Computed values

GFN1-xTB (tight binding) predicts that rhombohedral Pb4MgSe2Te3 (#160) has a V/N of 27 Å³/atom.
MACE-MPA-0 (machine-learned potential) gives rhombohedral Ca2AuZn3 (#166) a V/N of 20 Å³/atom.
r2SCAN meta-GGA gives orthorhombic lutetium oxide (#62) a V/N of 12 Å³/atom. In the lab, Lu2O3 (I213) shows a volume of 13.94 Å³/atom (diffraction).
MACE-MPA-0 (machine-learned potential) predicts that tetragonal MgCrO2 (#123) (remark: not the ground state) has a V/N of 10 Å³/atom.
r2SCAN meta-GGA gives triclinic ordered ZnSn0.5Si0.5SbP (#1) a V/N of 25 Å³/atom.
PBEsol+D4+SOC predicts that trigonal GaB2NSb2 (#156) has a V/N of 16 Å³/atom.
DFT-LDA predicts that Rh2ZnIn (P4/mmm) has a V/N of 14 Å³/atom.
HSE06 hybrid DFT gives hexagonal NaCdSb (#194) a V/N of 29 Å³/atom.